First-principles data

| crystal | space group | system | theory | remark | result | experiment |
|---|---|---|---|---|---|---|
| zirconium monochloride | R-3m, No. 166 | - | PBE+D3(BJ) | doubtful | density of states within about 0.2 eV of the Fermi level 0.240 states/eV per atom | - |
| NaMnH4 | Cmmm, No. 65 | (010) surface plane, slab thickness = 10.2 Å | DFT (PBEsol) | - | surface energy 0.12 J/m2 | - |
| Sn2GeSeTe2 | P3m1 | - | DFT (PBEsol) | - | lattice constant a 4.262 Å; lattice constant c 10.57 Å; density 6.436 g/cm³; mean distance to the nearest neighbour 2.928 Å; shortest distance between two atoms 2.877 Å | - |
| Y3LuAl2O9 | P31m | - | DFT (PBEsol) | doubtful: the cell and its end members may not have kept one structure | energy of mixing from YLuO3 and YAlO3 in the P3m1 structure -66.10 meV/atom | - |
| B3N2P | Cm | neutral B vacancy (site 1 of 6), 36-atom cell, from the pure elements | DFT (r2SCAN) | doubtful: it includes the strain energy of another functional's geometry | defect formation energy -0.33 eV | - |
| rutile germanium dioxide | - | neutral Li interstitial (Li_i), supercell size: 24 atoms, chemical potential limit: Ge-rich | PET-OMat-S (machine-learned potential) | - | defect formation energy -0.31 eV | - |
| AuGaAl | I-4m2, No. 119 | Li incorporated on the Ga sublattice (Li_Ga), doped at 1 in 8, biaxially strained by +4.5% in the (001) plane | PET-OMAD-S (machine-learned potential) | - | substitution energy -0.24 eV | - |
| Al3InAsSb3 | R3m, No. 160 | - | HSEsol | - | computed band gap 1.14 eV | - |
| simple cubic germanium | - | substitutional Sn (Sn_Ge), sublattice concentration 1/32 | DFT (PBEsol) | doubtful: it includes the strain energy of another functional's geometry | substitution energy 0.14 eV | - |
| InGaSeTe | P3m1, No. 156 | - | PBE+D3(BJ) | - | volume 29.7 Å³/atom | - |
| Ni | Fm-3m | (001) surface, 3.5 Å film | DFT (PBEsol) | - | surface energy 2.57 J/m2 | Ni (Fm-3m): mean surface energy 2.28 J/m² (solid-vapor surface) |
| Ti2NbCN2 | Immm | P substituting for N, 25% P | PBE+D2 | - | density of states within about 0.4 eV of the Fermi level 0.328 states/eV per atom | - |
| α-lead fluoride | Pnma, No. 62 | (001) surface plane, slab thickness = 11.5 Å | DFT (PBE) | - | computed smallest direct gap 4.563 eV | bulk PbF2 (CaF2 type, Fm-3m): band gap 5.0 eV (approximate) |
| dicopper tin trisulfide | Cc, No. 9 | (010) surface plane, slab thickness = 11.4 Å | DFT-LDA | - | ionization energy 5.10 eV | Cu2SnS3 (Cc): ionisation energy 5.18 eV (powder, photoemission yield spectroscopy) |
| TiTa3C3 | R3m, No. 160 | (11-20) surface plane, slab thickness = 7.7 Å | r2SCAN+SOC | doubtful: it includes the strain energy of another functional's geometry | surface energy 3.66 J/m2 | - |
| Ge3Si | P3m1 | - | DFT (r2SCAN) | - | computed widest gap near the Fermi level 0.361 eV; computed gap between filled and empty levels 0.361 eV | - |
| Ge3C | Cm | - | GFN1-xTB (tight binding) | - | density of states within about 0.4 eV of the Fermi level 0.113 states/eV per atom | - |
| AgAuPdSn | Pmn21 | (100) surface, 9.4 Å film | DFT (PBEsol) | - | work function 4.75 eV | - |
| BiSbTe3 | - | sheet | DFT (PBEsol) | - | lattice constant a 4.287 Å; lattice constant b 7.439 Å; mean distance to the nearest neighbour 3.035 Å; height between the outermost atoms 7.421 Å; mean distance from Bi to its 6 nearest neighbours 3.129 Å | - |
| CdMgSSe | Pmm2, No. 25 | N incorporated on the S sublattice (N_S), sublattice concentration 1/8 | DFT (PBEsol) | - | substitution energy 3.54 eV | - |
| HfMoN2 | P-6m2 | - | DFT (r2SCAN) | - | volume 10.9 Å³/atom | - |
| CsKMnH6 | F-43m, No. 216 | Cr incorporated on the Mn sublattice (Cr_Mn), sublattice concentration 1/4 | DFT (PBE) | - | net spin moment of the cell 11 μB; largest spin moment on one atom 2.334 μB | - |
| β-MoB | Cmcm | - | DFT (r2SCAN) | - | energy of formation -0.51 eV/atom | MoB (phase not stated): formation enthalpy -21 kcal/mol (298 K) |
| tungsten disulfide | P63/mmc, No. 194 | Ga incorporated on the W sublattice (Ga_W), Ga doping level: 12.5% | hybrid DFT (HSE06) | - | computed gap between filled and empty levels 0.000 eV | - |
| CdHgBe2S4 | P3m1, No. 156 | - | PBE0@PBE | - | computed band gap 2.62 eV | - |
| cuprous oxide | P42/nnm, No. 134 | ε_biaxial = +0.8%, strain plane (001) | DFT (PBEsol) | - | lattice constant a 4.283 Å; lattice constant c 4.142 Å | - |
| calcium fluoride | Fm-3m, No. 225 | S incorporated on the F sublattice (S_F), sublattice concentration 1/32 | PBE+D3 | - | net spin moment of the cell 1 μB; largest spin moment on one atom 0.694 μB | - |
| beryllium | P63/mmc, No. 194 | neutral C interstitial (C_i), 36-atom supercell | DFT (PBE) | - | density of states within about 0.4 eV of the Fermi level 0.139 states/eV per atom | - |
| Mn2GaAl | Pmmm | (110) surface, 10.9 Å film | DFT (PBE) | doubtful | density of states at the Fermi level 0.689 states/eV per atom; spin polarisation near the Fermi level -23.85 % | - |
| scandium tantalate | I-4m2, No. 119 | Cl incorporated on the O sublattice (Cl_O) (next to 1 Sc and 2 Ta), sublattice concentration 1/20 | DFT (PBEsol) | - | lattice constant c 10.05 Å; mean distance from the doped site to its 3 nearest neighbours 2.498 Å; change in volume per atom 2.780 % | - |
| GaAlSb2 | R3m, No. 160 | (11-20) surface plane, slab thickness = 4.4 Å | DFT (r2SCAN) | - | electron affinity 3.80 eV | - |
| CaFCl | - | neutral vacant F site (Va_F) (site 1 of 3) in a sheet, 36-atom supercell | DFT (PBE) | - | height between the outermost atoms 10.70 Å; mean outward shift of the defect site's first shell of neighbours 0.083 Å; largest shift of a host atom 0.458 Å | - |